Simulation summary

formula	symmetry	system	theory	remark	result	measured
In<sub>4</sub>PAsSb<sub>2</sub>	Aem2, #39	-	SevenNet-0 (machine-learned potential)	-	V/N 32 Å^3/atom	-
GaInSb2	P3m1	-	RPBE	-	V/N 34 Å^3/atom	-
ScAlO<sub>3</sub>	R3, #146	ordered R3 structure with 50% unlike-atom pairs	DFT-PBEsol	-	relative energy vs. the R32 ordering with 75% heteroatomic pairs -8.016 meV/atom	-
Zn<sub>2</sub>VAsO<sub>7</sub>	C2/m, #12	ordered C2/m structure with 0% unlike-atom pairs	PET-OMat-S (machine-learned potential)	-	V/N 13 Å^3/atom	-
L12 PtFe<sub>3</sub>	-	-	DFT-PBEsol	-	V/N 12 Å^3/atom	volume 14.49 Å³/atom (diffraction)
KNaTaNbO<sub>6</sub>	Pmmm, #47	-	DFT-PBEsol	without LO-TO splitting	highest Γ-point phonon frequency 902 cm⁻¹	-
MgCu<sub>2</sub>SnTe<sub>4</sub>	I-4, #82	-	SCAN	-	V/N 30 Å^3/atom	-
KPb<sub>2</sub>	Fd-3m, #227	-	DFT-r2SCAN	-	theoretical electronic band gap 0.0 eV	-